Relaxed structures from a DFT study of Ru on Cd's site in CdS (F-43m)

They can include metastable forms and reference structures, such as a clean host or a free molecule. Learned potentials proposed many of the starting structures, and made any amorphous part.

A periodic cell (Cd63RuS64, charge +1, atomic moments summing to 0.8 μB), relaxed in r2SCAN:
128
Lattice="-11.755 0 11.755 0 11.755 11.755 -11.755 11.755 0" pbc="T T T"
Cd -8.85 8.873 0.032
Cd -2.91 0.044 2.913
Cd -5.882 2.944 2.937
Cd -8.816 5.88 2.939
Cd -2.925 5.853 2.927
Cd -5.858 8.793 2.946
Cd -11.721 8.871 2.91
Cd -11.748 14.663 2.934
Cd -8.764 11.712 2.993
S -4.401 4.397 4.405
S -7.344 7.338 4.412
S -10.276 10.281 4.436
S -13.206 13.215 4.418
Cd -5.877 0 5.878
Cd -8.816 2.944 5.871
Cd -5.875 5.866 5.88
Cd -14.687 8.833 5.875
Cd -8.807 8.791 5.901
Cd -2.943 8.795 5.861
Cd -5.878 11.75 5.878
Cd -11.746 11.753 5.908
Cd -14.692 14.698 5.887
Cd -8.817 14.705 5.892
S -4.406 7.34 7.349
S -7.35 4.397 7.354
S -10.29 7.328 7.362
S -13.222 10.283 7.357
S -7.345 10.283 7.352
S -16.162 13.219 7.35
S -10.28 13.23 7.356
S -13.216 16.168 7.35
Cd -8.845 0.044 8.845
Cd -14.696 5.893 8.815
Cd -8.827 5.853 8.832
Cd -17.637 8.833 8.824
Cd -11.751 8.818 8.824
Cd -5.891 8.796 8.816
Cd -2.99 11.72 8.763
Cd -14.688 11.761 8.823
Cd -8.818 11.753 8.82
Cd -17.626 14.698 8.821
Cd -11.756 14.696 8.823
Cd -5.893 14.706 8.816
Cd -14.691 17.636 8.82
Cd -8.829 17.655 8.829
Cd -0.031 8.875 8.851
S -10.305 4.361 10.305
S -13.222 7.342 10.289
S -7.357 7.331 10.294
S -16.155 10.284 10.289
S -10.286 10.286 10.288
S -4.424 10.287 10.282
S -19.096 13.214 10.306
S -13.221 13.226 10.29
S -7.353 13.23 10.282
S -16.161 16.168 10.295
S -10.284 16.166 10.287
S -13.213 19.115 10.298
Cd -2.901 8.876 11.728
Cd -5.904 11.756 11.748
Cd -2.934 14.665 11.743
Ru -11.757 0.111 11.755
Cd -11.755 5.882 11.755
Cd -14.687 8.818 11.759
Cd -8.823 8.818 11.752
Cd -17.605 11.754 11.765
Cd -11.755 11.757 11.756
Cd -20.582 14.659 11.765
Cd -14.688 14.696 11.755
Cd -8.821 14.696 11.757
Cd -17.623 17.645 11.767
Cd -11.754 17.622 11.757
S -13.036 22.242 13.05
S -13.205 4.361 13.205
S -16.15 7.329 13.219
S -10.288 7.342 13.222
S -19.079 10.283 13.233
S -13.223 10.286 13.224
S -7.354 10.284 13.223
S -22.099 13.027 13.171
S -16.156 13.23 13.231
S -10.288 13.226 13.223
S -4.412 13.216 13.208
S -19.122 16.146 13.222
S -13.224 16.166 13.226
S -7.347 16.167 13.218
S -10.293 19.113 13.218
S -16.122 19.154 13.205
Cd -8.816 5.891 14.695
Cd -11.758 8.818 14.687
Cd -5.874 8.833 14.687
Cd -14.691 11.753 14.692
Cd -8.821 11.762 14.688
Cd -17.62 14.704 14.693
Cd -11.753 14.697 14.689
Cd -14.682 17.655 14.682
S -22.043 16.148 16.146
S -13.206 19.153 16.125
S -16.128 22.066 16.128
S -13.217 7.33 16.152
S -16.161 10.283 16.164
S -10.287 10.284 16.155
S -19.097 13.243 16.17
S -13.23 13.231 16.156
S -7.347 13.22 16.163
S -16.157 16.189 16.154
S -10.292 16.167 16.163
S -19.102 19.121 16.163
Cd -8.824 8.833 17.636
Cd -11.762 11.756 17.604
Cd -14.694 14.706 17.617
Cd -23.5 17.645 17.643
Cd -17.633 17.648 17.633
Cd -11.764 17.647 17.623
S -13.23 10.287 19.082
S -16.171 13.245 19.095
S -10.302 13.217 19.096
S -19.111 16.189 19.11
S -13.225 16.152 19.117
S -16.165 19.122 19.102
S -22.06 19.154 19.143
S -19.138 22.066 19.138
Cd -11.766 14.668 20.572
S -16.148 16.151 22.042
S -13.17 13.043 22.091
S -19.142 19.154 22.061
S -22.221 22.242 22.226
Cd -17.643 17.647 23.501

A periodic cell (Cd26RuS27, charge +1, atomic moments summing to 0.8 μB), relaxed in r2SCAN with forces of up to 0.10 eV/Å left:
54
Lattice="-8.8163 0 8.8163 0 8.8163 8.8163 -8.8163 8.8163 0" pbc="T T T"
Cd -2.906 2.896 0.03
Cd -0.029 2.898 2.906
Cd -5.892 2.998 2.92
Cd -5.897 8.781 2.917
Cd -2.989 0.049 2.987
Cd -8.827 5.893 2.956
S -4.405 4.426 4.406
S -7.363 7.355 4.416
S -10.29 10.293 4.428
Cd -5.827 0.064 5.828
Cd -8.78 2.906 5.899
Cd -2.917 2.997 5.886
Cd -11.743 5.859 5.892
Cd -5.882 5.886 5.877
Cd -8.824 8.827 5.897
Cd -2.918 8.78 5.896
Cd -5.881 11.742 5.88
S -10.287 7.338 7.344
S -13.19 10.3 7.338
S -7.351 4.407 7.352
S -4.417 7.353 7.364
S -7.354 10.29 7.353
S -10.263 13.274 7.37
Cd -5.902 2.903 8.778
Cd -14.693 5.91 8.802
Cd -8.815 5.896 8.813
Cd -2.95 5.9 8.83
Cd -11.732 8.828 8.807
Cd -5.901 8.826 8.822
Cd -8.818 11.762 8.816
Ru -8.827 17.503 8.829
S -16.342 10.1 10.089
S -10.274 4.403 10.276
S -7.344 7.337 10.288
S -13.213 7.355 10.268
S -10.279 10.291 10.281
S -4.432 10.294 10.29
S -13.239 13.189 10.272
S -7.368 13.274 10.262
S -10.242 16.31 10.258
Cd -11.748 5.885 11.749
Cd -5.894 5.859 11.743
Cd -8.809 8.828 11.732
Cd -11.755 11.74 11.754
S -10.266 7.355 13.215
S -13.225 10.261 13.226
S -7.338 10.298 13.194
S -16.18 13.191 13.215
S -10.276 13.188 13.24
S -13.228 16.127 13.229
Cd -8.806 5.906 14.689
S -13.213 13.19 16.183
S -16.221 16.359 16.209
S -10.081 10.099 16.335

A periodic cell (Cd26RuS27, charge +2), relaxed in HSE06:
54
Lattice="-8.8163 0 8.8163 0 8.8163 8.8163 -8.8163 8.8163 0" pbc="T T T"
Cd -2.962 2.955 0.073
Cd -5.853 5.852 0.059
Cd -5.874 2.946 2.942
Cd -2.943 5.877 2.944
Cd -2.972 0.044 2.96
Cd -0.075 2.947 2.957
Cd -8.759 5.851 2.964
Cd -5.849 8.747 2.967
S -4.409 4.405 4.407
S -7.357 7.347 4.415
S -10.288 10.259 4.413
Cd -5.855 0.044 5.846
Cd -0.062 5.846 5.847
Cd -2.95 2.942 5.866
Cd -8.743 2.956 5.853
Cd -11.748 5.867 5.885
Cd -5.873 5.877 5.873
Cd -8.825 8.813 5.904
Cd -2.959 8.752 5.858
Cd -5.89 11.736 5.886
S -10.293 7.327 7.339
S -13.219 10.26 7.345
S -7.352 10.274 7.346
S -7.353 4.408 7.353
S -4.415 7.349 7.356
S -10.282 13.207 7.35
Cd -5.861 2.946 8.741
Cd -2.969 5.847 8.754
Cd -8.82 5.902 8.812
Cd -11.728 8.813 8.807
Cd -5.912 8.815 8.818
Cd -8.819 11.73 8.813
Ru -8.813 17.599 8.819
S -16.342 10.097 10.106
S -10.126 16.312 10.118
S -10.279 4.408 10.279
S -13.216 7.348 10.277
S -7.346 7.329 10.287
S -10.286 10.274 10.281
S -4.42 10.264 10.281
S -13.229 13.199 10.273
S -7.356 13.21 10.276
Cd -5.895 5.864 11.737
Cd -8.815 8.815 11.721
Cd -11.747 11.737 11.741
S -10.276 7.349 13.218
S -13.222 10.274 13.227
S -7.351 10.264 13.213
S -16.174 13.199 13.22
S -10.279 13.203 13.223
S -13.229 16.142 13.22
S -13.225 13.203 16.172
S -10.101 10.097 16.35
S -16.328 16.312 16.325

A periodic cell (Cd26RuS27, charge +1, net moment 1 μB), relaxed in HSE06:
54
Lattice="-8.8163 0 8.8163 0 8.8163 8.8163 -8.8163 8.8163 0" pbc="T T T"
Cd -5.899 5.918 0.031
Cd -2.919 0.038 2.921
Cd -2.924 5.833 2.925
Cd -8.781 5.915 2.924
Cd -8.808 11.739 2.946
Cd -5.83 8.771 2.989
S -4.405 4.386 4.41
S -7.335 7.33 4.438
S -10.269 10.273 4.419
Cd -2.985 8.783 5.828
Cd -5.898 0.039 5.895
Cd -5.885 5.833 5.897
Cd -11.758 5.899 5.876
Cd -0.032 5.919 5.897
Cd -8.807 8.813 5.899
Cd -11.75 11.759 5.886
Cd -5.89 11.777 5.888
S -4.423 7.337 7.342
S -7.342 10.289 7.346
S -7.367 4.357 7.367
S -10.282 7.335 7.351
S -13.218 10.271 7.364
S -10.273 13.226 7.359
Ru -8.816 0.089 8.817
Cd -8.817 5.881 8.815
Cd -2.914 5.92 8.789
Cd -11.736 8.812 8.825
Cd -5.896 8.814 8.808
Cd -14.693 11.734 8.826
Cd -8.814 11.743 8.818
Cd -2.946 11.74 8.801
S -10.105 16.34 10.121
S -16.222 10.085 10.233
S -10.265 4.356 10.265
S -13.2 7.331 10.295
S -7.349 7.336 10.281
S -10.288 10.288 10.289
S -4.411 10.273 10.27
S -13.215 13.247 10.27
S -7.353 13.224 10.279
Cd -8.823 8.814 11.733
Cd -11.747 11.777 11.74
Cd -5.878 11.757 11.75
Cd -5.879 5.897 11.753
S -10.293 7.336 13.203
S -13.226 10.322 13.222
S -7.361 10.274 13.217
S -16.175 13.248 13.235
S -10.28 13.248 13.211
S -13.226 16.195 13.224
Cd -8.829 11.743 14.681
S -10.23 10.106 16.214
S -13.238 13.248 16.173
S -16.333 16.341 16.34

A periodic cell (Cd26RuS27, charge -1, net moment 3 μB), relaxed in HSE06:
54
Lattice="-8.8163 0 8.8163 0 8.8163 8.8163 -8.8163 8.8163 0" pbc="T T T"
S -4.407 4.4 4.409
S -7.342 7.343 4.405
S -10.283 10.283 4.403
Cd -5.878 5.885 5.879
Cd -8.814 8.821 5.865
Cd -11.755 11.749 5.879
S -7.346 4.404 7.346
S -10.286 7.348 7.35
S -4.398 7.343 7.342
S -13.233 10.282 7.348
S -7.34 10.283 7.344
S -10.286 13.216 7.345
Cd -8.816 5.874 8.816
Cd -11.774 8.821 8.821
Cd -5.858 8.822 8.812
Cd -8.816 11.763 8.816
Cd -11.72 14.728 8.842
Ru -8.815 17.626 8.817
Cd -14.733 11.729 8.851
S -16.217 10.232 10.232
S -10.233 16.2 10.236
S -10.284 4.404 10.288
S -13.232 7.342 10.292
S -7.345 7.349 10.284
S -10.29 10.283 10.29
S -4.396 10.282 10.286
S -13.227 13.226 10.277
S -7.345 13.216 10.29
Cd -14.728 8.862 11.724
Cd -17.598 11.729 11.718
Cd -8.842 14.728 11.723
Cd -11.713 17.604 11.716
Cd -11.754 5.885 11.754
Cd -8.819 8.822 11.768
Cd -5.878 11.748 11.753
Cd -11.763 11.776 11.761
Cd -14.688 14.702 11.76
S -10.288 7.343 13.231
S -13.224 10.284 13.226
S -7.348 10.282 13.232
S -16.169 13.225 13.221
S -10.278 13.225 13.229
S -13.224 16.176 13.225
Cd -11.72 8.863 14.725
Cd -8.851 11.729 14.73
Cd -14.687 11.776 14.687
Cd -17.607 14.728 14.726
Cd -11.762 14.701 14.688
Cd -14.736 17.604 14.733
S -10.228 10.231 16.219
S -13.219 13.225 16.173
S -16.213 16.2 16.215
Cd -11.715 11.729 17.597
Cd -14.729 14.727 17.607

A periodic cell (Cd26RuS27, charge +4, net moment 2 μB), relaxed in HSE06 with forces of up to 0.11 eV/Å left:
54
Lattice="-8.8163 0 8.8163 0 8.8163 8.8163 -8.8163 8.8163 0" pbc="T T T"
Cd -5.795 5.797 0.126
Cd -3.09 3.088 0.162
Cd -5.872 2.943 2.944
Cd -2.945 5.872 2.946
Cd -3.037 0.127 3.04
Cd -8.687 5.791 3.027
Cd -0.153 3.074 3.076
Cd -5.754 8.669 3.063
S -4.406 4.396 4.41
S -7.361 7.357 4.435
S -10.265 10.259 4.433
Cd -8.654 3.085 5.729
Cd -3.086 8.659 5.731
Cd -5.773 0.125 5.776
Cd -0.126 5.793 5.79
Cd -2.943 2.945 5.876
Cd -11.732 5.908 5.9
Cd -5.869 5.871 5.874
Cd -8.812 8.818 5.939
Cd -5.91 11.742 5.906
S -10.286 7.345 7.346
S -7.348 10.284 7.349
S -7.367 4.425 7.37
S -4.43 7.361 7.366
S -13.201 10.256 7.367
S -10.266 13.198 7.365
Cd -5.74 3.072 8.665
Cd -3.026 5.79 8.69
Cd -8.816 5.949 8.816
Cd -11.693 8.818 8.821
Cd -5.941 8.82 8.812
Cd -8.815 11.705 8.817
Ru -8.807 17.591 8.828
S -16.39 10.055 10.05
S -10.093 16.355 10.091
S -10.263 4.427 10.265
S -7.345 7.345 10.287
S -13.2 7.358 10.271
S -10.283 10.284 10.284
S -4.428 10.257 10.268
S -13.214 13.232 10.305
S -7.361 13.197 10.271
Cd -5.9 5.908 11.731
Cd -8.82 8.82 11.691
Cd -11.726 11.74 11.723
S -10.267 7.36 13.202
S -13.231 10.322 13.219
S -7.363 10.256 13.203
S -16.144 13.234 13.234
S -10.306 13.234 13.213
S -13.221 16.145 13.223
S -13.238 13.237 16.143
S -10.035 10.038 16.417
S -16.354 16.358 16.361

A periodic cell (Cd26RuS27, net moment 2 μB), relaxed in HSE06:
54
Lattice="-8.8163 0 8.8163 0 8.8163 8.8163 -8.8163 8.8163 0" pbc="T T T"
Cd -5.913 5.883 0.029
Ru -8.811 8.809 0.005
Cd -8.777 5.875 2.917
Cd -2.953 5.886 2.942
S -4.407 4.386 4.408
S -7.334 7.344 4.403
S -10.269 10.27 4.386
Cd -8.831 2.957 5.892
Cd -11.764 5.909 5.871
Cd -5.863 5.886 5.873
Cd -0.041 5.877 5.899
Cd -8.809 8.817 5.871
Cd -11.78 11.705 5.862
S -7.345 4.422 7.347
S -4.388 7.348 7.34
S -10.286 7.355 7.349
S -7.336 10.277 7.34
S -10.3 13.165 7.334
S -13.26 10.265 7.366
Cd -11.727 2.95 8.794
Cd -5.904 2.952 8.838
Cd -8.816 5.893 8.816
Cd -2.903 5.884 8.786
Cd -11.767 8.817 8.823
Cd -5.865 8.819 8.809
Cd -8.817 11.736 8.815
S -10.115 16.196 10.137
S -16.237 10.239 10.231
S -10.286 4.422 10.288
S -13.243 7.348 10.294
S -7.345 7.356 10.285
S -10.295 10.277 10.294
S -4.372 10.267 10.268
S -13.215 13.249 10.28
S -7.331 13.165 10.299
Cd -8.803 2.959 11.742
Cd -14.719 8.856 11.737
Cd -11.677 17.608 11.684
Cd -5.87 5.91 11.761
Cd -8.824 8.818 11.761
Cd -5.854 11.706 11.769
Cd -11.758 11.773 11.754
S -10.297 7.345 13.23
S -13.222 10.296 13.227
S -7.362 10.27 13.247
S -16.163 13.25 13.235
S -10.284 13.248 13.217
S -13.224 16.214 13.225
Cd -11.726 8.857 14.715
Cd -14.691 11.773 14.695
Cd -14.773 17.608 14.763
S -10.206 10.237 16.225
S -13.231 13.248 16.17
S -16.331 16.196 16.314

A periodic cell (Cd26RuS27, net moment 4 μB), relaxed in HSE06:
54
Lattice="-8.8163 0 8.8163 0 8.8163 8.8163 -8.8163 8.8163 0" pbc="T T T"
Cd -5.888 5.882 0.005
Cd -8.806 5.881 2.933
Cd -2.953 5.889 2.949
S -4.407 4.384 4.409
S -7.338 7.347 4.398
S -10.279 10.274 4.4
Cd -8.816 2.945 5.891
Cd -11.759 5.897 5.874
Cd -5.863 5.889 5.867
Cd -0.011 5.882 5.884
Cd -8.809 8.817 5.873
Cd -11.758 11.735 5.877
S -7.339 4.423 7.342
S -4.391 7.347 7.34
S -10.286 7.352 7.349
S -7.337 10.279 7.341
S -10.284 13.207 7.349
S -13.238 10.274 7.353
Cd -11.736 2.943 8.812
Cd -5.895 2.945 8.819
Cd -8.816 5.891 8.816
Cd -2.927 5.884 8.811
Cd -11.766 8.817 8.823
Cd -5.867 8.818 8.809
Cd -8.817 11.745 8.816
Ru -8.813 17.618 8.819
S -16.222 10.261 10.231
S -10.228 16.169 10.235
S -10.291 4.423 10.293
S -13.24 7.346 10.294
S -7.345 7.353 10.285
S -10.294 10.279 10.292
S -4.393 10.274 10.282
S -13.23 13.227 10.28
S -7.347 13.207 10.285
Cd -8.817 2.947 11.742
Cd -14.713 8.849 11.739
Cd -11.723 17.625 11.726
Cd -5.874 5.897 11.758
Cd -8.825 8.817 11.759
Cd -5.875 11.735 11.754
Cd -11.757 11.774 11.755
S -10.293 7.347 13.236
S -13.223 10.291 13.226
S -7.352 10.274 13.234
S -16.168 13.226 13.219
S -10.28 13.225 13.232
S -13.224 16.187 13.225
Cd -11.734 8.849 14.711
Cd -14.693 11.774 14.693
Cd -14.727 17.625 14.722
S -10.222 10.257 16.223
S -13.216 13.225 16.17
S -16.218 16.169 16.217

A periodic cell (Cd26RuS27, charge +3, net moment 3 μB), relaxed in HSE06 with forces of up to 0.17 eV/Å left:
54
Lattice="-8.8163 0 8.8163 0 8.8163 8.8163 -8.8163 8.8163 0" pbc="T T T"
Cd -3.019 2.989 0.071
Cd -5.831 5.844 0.097
Cd -2.937 5.828 2.935
Cd -3.008 0.109 3.004
Cd -0.081 2.987 3.015
Cd -8.719 5.845 2.987
Cd -5.791 8.705 3.028
S -4.406 4.372 4.41
S -7.342 7.332 4.443
S -10.264 10.252 4.432
Cd -5.815 0.109 5.806
Cd -8.743 2.993 5.791
Cd -0.103 5.841 5.823
Cd -3.028 8.713 5.786
Cd -5.879 5.827 5.882
Cd -11.743 5.89 5.89
Cd -8.807 8.797 5.925
Cd -5.903 11.738 5.897
Cd -11.754 11.754 5.882
S -10.284 7.324 7.348
S -4.438 7.338 7.343
S -7.351 10.275 7.348
S -7.373 4.366 7.369
S -13.204 10.251 7.369
S -10.269 13.208 7.363
Cd -5.808 2.981 8.738
Cd -2.991 5.841 8.714
Ru -8.817 0.048 8.816
Cd -8.82 5.897 8.813
Cd -11.708 8.796 8.824
Cd -5.929 8.799 8.805
Cd -8.816 11.714 8.816
S -10.075 16.379 10.079
S -16.278 9.997 10.174
S -10.264 4.366 10.261
S -13.193 7.333 10.29
S -7.353 7.325 10.279
S -10.285 10.275 10.28
S -4.431 10.255 10.261
S -13.214 13.227 10.282
S -7.362 13.209 10.27
Cd -5.899 5.887 11.732
Cd -8.828 8.8 11.702
Cd -11.737 11.737 11.728
Cd -5.879 11.758 11.751
S -10.29 7.337 13.191
S -13.227 10.302 13.222
S -7.371 10.256 13.198
S -16.164 13.228 13.237
S -10.293 13.231 13.204
S -13.229 16.157 13.22
S -13.243 13.23 16.158
S -10.171 10.009 16.273
S -16.372 16.38 16.373

A periodic cell (Cd26RuS27, charge +3, net moment 1 μB), relaxed in HSE06 with forces of up to 0.10 eV/Å left:
54
Lattice="-8.8163 0 8.8163 0 8.8163 8.8163 -8.8163 8.8163 0" pbc="T T T"
Cd -3.013 3.003 0.098
Cd -5.824 5.816 0.085
Cd -2.953 5.856 2.946
Cd -2.993 0.099 2.995
Cd -0.105 3.006 3.021
Cd -8.729 5.817 2.998
Cd -5.828 8.713 2.994
S -4.407 4.374 4.409
S -7.359 7.338 4.425
S -10.262 10.255 4.432
Cd -5.829 0.099 5.816
Cd -8.715 3.011 5.787
Cd -0.095 5.814 5.811
Cd -2.991 8.713 5.819
Cd -11.749 5.901 5.888
Cd -5.867 5.855 5.867
Cd -8.81 8.799 5.926
Cd -5.893 11.729 5.89
Cd -11.75 11.751 5.882
S -10.286 7.325 7.348
S -7.346 10.273 7.345
S -7.359 4.405 7.351
S -4.42 7.342 7.357
S -13.209 10.253 7.366
S -10.266 13.203 7.362
Cd -5.812 2.998 8.716
Cd -2.999 5.814 8.725
Cd -8.819 5.902 8.813
Cd -11.711 8.799 8.821
Cd -5.926 8.8 8.808
Cd -8.817 11.706 8.816
Ru -8.815 17.596 8.818
S -16.358 10.058 10.062
S -10.13 16.355 10.088
S -10.276 4.405 10.28
S -13.215 7.341 10.274
S -7.351 7.326 10.28
S -10.289 10.273 10.284
S -4.427 10.255 10.264
S -13.229 13.211 10.292
S -7.367 13.205 10.27
Cd -5.892 5.899 11.737
Cd -8.826 8.8 11.702
Cd -11.747 11.728 11.735
Cd -5.883 11.755 11.749
S -10.275 7.34 13.205
S -13.225 10.282 13.224
S -7.372 10.258 13.197
S -16.149 13.214 13.223
S -10.307 13.216 13.22
S -13.227 16.168 13.221
S -13.225 13.212 16.15
S -10.089 10.054 16.389
S -16.326 16.354 16.355

A periodic cell (Cd26RuS27, charge +4, net moment 2 μB), relaxed in DD-RSH-CAM with forces of up to 0.13 eV/Å left:
54
Lattice="-8.8163 0 8.8163 0 8.8163 8.8163 -8.8163 8.8163 0" pbc="T T T"
Cd -5.793 5.795 0.128
Cd -3.087 3.086 0.16
Cd -5.872 2.942 2.944
Cd -2.945 5.872 2.945
Cd -3.038 0.129 3.041
Cd -8.685 5.79 3.029
Cd -0.152 3.073 3.074
Cd -5.755 8.67 3.062
S -4.406 4.397 4.41
S -7.361 7.358 4.435
S -10.265 10.26 4.433
Cd -8.656 3.082 5.732
Cd -3.084 8.661 5.733
Cd -5.772 0.127 5.774
Cd -0.127 5.792 5.789
Cd -2.943 2.944 5.877
Cd -11.732 5.907 5.9
Cd -5.869 5.87 5.875
Cd -8.812 8.818 5.939
Cd -5.909 11.742 5.905
S -10.286 7.344 7.346
S -7.347 10.285 7.348
S -7.367 4.426 7.37
S -4.43 7.362 7.366
S -13.201 10.257 7.368
S -10.266 13.199 7.365
Cd -5.741 3.071 8.665
Cd -3.028 5.788 8.687
Cd -8.816 5.948 8.816
Cd -11.693 8.817 8.82
Cd -5.941 8.82 8.812
Cd -8.815 11.705 8.817
Ru -8.807 17.592 8.828
S -16.396 10.048 10.043
S -10.087 16.362 10.083
S -10.264 4.427 10.265
S -7.344 7.344 10.287
S -13.201 7.36 10.27
S -10.284 10.285 10.284
S -4.428 10.257 10.267
S -13.214 13.233 10.306
S -7.361 13.197 10.271
Cd -5.899 5.907 11.731
Cd -8.82 8.819 11.691
Cd -11.726 11.74 11.724
S -10.267 7.362 13.202
S -13.23 10.323 13.219
S -7.364 10.256 13.204
S -16.144 13.234 13.233
S -10.306 13.234 13.213
S -13.221 16.143 13.223
S -13.238 13.237 16.143
S -10.029 10.03 16.423
S -16.362 16.367 16.368

A periodic cell (Cd26RuS27, charge +2), relaxed in DD-RSH-CAM with forces of up to 0.11 eV/Å left:
54
Lattice="-8.8163 0 8.8163 0 8.8163 8.8163 -8.8163 8.8163 0" pbc="T T T"
Cd -2.958 2.951 0.071
Cd -5.855 5.855 0.059
Cd -5.874 2.945 2.942
Cd -2.942 5.877 2.943
Cd -2.969 0.044 2.958
Cd -0.074 2.944 2.953
Cd -8.759 5.853 2.961
Cd -5.852 8.749 2.964
S -4.409 4.405 4.407
S -7.357 7.348 4.414
S -10.288 10.259 4.412
Cd -5.858 0.044 5.848
Cd -0.061 5.848 5.849
Cd -2.949 2.941 5.867
Cd -8.745 2.952 5.857
Cd -11.749 5.865 5.884
Cd -5.873 5.877 5.874
Cd -8.825 8.813 5.904
Cd -2.955 8.754 5.861
Cd -5.889 11.736 5.886
S -10.293 7.327 7.339
S -13.219 10.26 7.345
S -7.351 10.275 7.346
S -7.354 4.408 7.353
S -4.414 7.351 7.356
S -10.282 13.208 7.35
Cd -5.864 2.943 8.742
Cd -2.967 5.849 8.754
Cd -8.82 5.901 8.812
Cd -11.728 8.813 8.807
Cd -5.911 8.814 8.818
Cd -8.819 11.73 8.813
Ru -8.814 17.602 8.819
S -16.346 10.09 10.101
S -10.118 16.319 10.111
S -10.279 4.408 10.279
S -13.216 7.349 10.277
S -7.346 7.329 10.287
S -10.287 10.275 10.281
S -4.419 10.264 10.281
S -13.229 13.199 10.271
S -7.357 13.211 10.276
Cd -5.895 5.863 11.738
Cd -8.815 8.814 11.722
Cd -11.748 11.736 11.742
S -10.276 7.35 13.219
S -13.222 10.271 13.227
S -7.351 10.264 13.214
S -16.176 13.199 13.22
S -10.277 13.203 13.223
S -13.229 16.143 13.22
S -13.225 13.203 16.174
S -16.336 16.318 16.333
S -10.096 10.09 16.354

A periodic cell (Cd26RuS27, charge +1, net moment 1 μB), relaxed in DD-RSH-CAM:
54
Lattice="-8.8163 0 8.8163 0 8.8163 8.8163 -8.8163 8.8163 0" pbc="T T T"
Cd -5.9 5.92 0.041
Cd -2.923 0.052 2.926
Cd -5.877 2.94 2.936
Cd -2.923 5.827 2.925
Cd -8.772 5.918 2.921
Cd -8.811 11.735 2.947
Cd -5.826 8.754 2.993
S -4.405 4.385 4.411
S -7.335 7.328 4.443
S -10.268 10.275 4.423
Cd -2.989 8.767 5.824
Cd -5.893 0.052 5.891
Cd -5.886 5.826 5.897
Cd -11.755 5.899 5.878
Cd -0.04 5.921 5.9
Cd -8.809 8.813 5.899
Cd -11.752 11.757 5.884
Cd -5.891 11.778 5.889
S -4.43 7.334 7.34
S -7.344 10.288 7.347
S -7.366 4.352 7.367
S -10.28 7.336 7.353
S -13.214 10.274 7.364
S -10.277 13.224 7.356
Ru -8.817 0.095 8.817
Cd -8.817 5.874 8.815
Cd -2.912 5.922 8.779
Cd -11.736 8.813 8.823
Cd -5.895 8.814 8.81
Cd -14.69 11.732 8.824
Cd -8.814 11.748 8.817
Cd -2.948 11.738 8.803
S -10.106 16.349 10.122
S -16.209 10.085 10.244
S -10.265 4.353 10.266
S -13.194 7.33 10.296
S -7.353 7.337 10.279
S -10.286 10.288 10.287
S -4.414 10.276 10.27
S -7.35 13.222 10.283
S -13.211 13.25 10.267
Cd -8.823 8.815 11.735
Cd -11.745 11.777 11.74
Cd -5.88 5.898 11.752
S -10.293 7.333 13.198
S -13.227 10.315 13.222
S -7.362 10.277 13.214
S -16.18 13.251 13.238
S -10.274 13.253 13.207
S -13.225 16.196 13.224
Cd -8.827 11.741 14.679
S -10.244 10.106 16.2
S -13.241 13.253 16.178
S -16.332 16.351 16.34

A periodic cell (Cd26RuS27, charge -1, net moment 3 μB), relaxed in DD-RSH-CAM:
54
Lattice="-8.8163 0 8.8163 0 8.8163 8.8163 -8.8163 8.8163 0" pbc="T T T"
S -4.407 4.4 4.409
S -7.341 7.342 4.407
S -10.283 10.284 4.405
Cd -5.877 5.884 5.878
Cd -8.814 8.821 5.866
Cd -11.756 11.749 5.878
S -7.345 4.406 7.346
S -4.4 7.343 7.341
S -13.231 10.283 7.348
S -7.34 10.283 7.344
S -10.286 13.214 7.344
S -10.286 7.349 7.35
Cd -8.816 5.874 8.816
Cd -11.774 8.821 8.821
Cd -5.858 8.821 8.812
Cd -14.729 11.733 8.848
Cd -8.816 11.762 8.816
Cd -11.724 14.724 8.839
Ru -8.815 17.626 8.817
S -16.2 10.25 10.25
S -10.285 4.406 10.288
S -13.23 7.342 10.293
S -7.345 7.349 10.284
S -10.29 10.283 10.29
S -4.399 10.283 10.287
S -13.227 13.226 10.279
S -7.344 13.214 10.29
S -10.25 16.183 10.254
Cd -14.724 8.859 11.728
Cd -17.601 11.732 11.722
Cd -8.839 14.723 11.727
Cd -11.717 17.607 11.72
Cd -11.754 5.884 11.755
Cd -8.819 8.821 11.767
Cd -5.877 11.749 11.754
Cd -11.762 11.775 11.761
Cd -14.688 14.702 11.76
S -10.289 7.343 13.228
S -13.224 10.285 13.226
S -7.347 10.284 13.23
S -16.168 13.226 13.221
S -10.28 13.225 13.229
S -13.224 16.175 13.225
Cd -11.723 8.86 14.722
Cd -8.848 11.732 14.726
Cd -14.687 11.775 14.688
Cd -17.61 14.724 14.722
Cd -11.762 14.701 14.688
Cd -14.732 17.607 14.728
S -10.245 10.249 16.202
S -13.219 13.225 16.171
S -16.196 16.183 16.197
Cd -11.719 11.732 17.6
Cd -14.725 14.723 17.61
